Compound & Symmetry & System & Functional & Result & experiment \\
\hline
As4Mg2SiSn & I-4 & -2% (110) biaxial strain & PET-OMAD-S (machine-learned potential) & volume 24.9 Å³ per atom & - \\
Pb2ZrTiO6 & P4mm & -1% biaxial strain in the (100) plane & rev-vdW-DF2 & volume 13.7 Å³ per atom & - \\
CsF4LiZn & P4/mmm & - & PET-OMAD-S (machine-learned potential) & volume 16.2 Å³ per atom & - \\
BiGeInTe4 & - & isolated sheet, in-plane strain: -0.5%, biaxial & SevenNet-l3i5 (machine-learned potential) & energy relative to the unstrained cell 0.293 meV/atom; mean in-plane stress, positive in tension -0.409 N/m & - \\
AsBGa2Sb2 & I-4m2 & - & PET-MAD-S 1.6 (machine-learned potential) & lowest optical phonon at the zone centre (negative if imaginary) -103.9 cm⁻¹ & - \\
Sr2MoWO8 & I-4 & - & PET-MAD-S 1.6 (machine-learned potential) & volume 14.6 Å³ per atom & - \\
Cu2Se2Tl & I4/mmm & +2.4% (100) biaxial strain & LDA (VWN) & density of states within about 0.2 eV of the Fermi level 0.442 states/eV per atom & - \\
Mo4SSeTe6 & P3m1 & - & rev-vdW-DF2 & volume 23.7 Å³ per atom & - \\
AlN4Sc2Y & I4/mmm & - & r²SCAN0 & calculated band gap 2.43 eV & - \\
Ba2SnO4 & I4/mmm & - & PET-MAD-S 1.6 (machine-learned potential) & volume 16.4 Å³ per atom & volume = 16.17 Å³/atom (diffraction) \\
Cd3SeTe2 & Imm2 & - & Stillinger-Weber (force field) & volume 31.8 Å³ per atom & - \\
Mn3PtRu2Sb3 & P3m1 & - & GGA-PBEsol & volume 18.3 Å³ per atom & - \\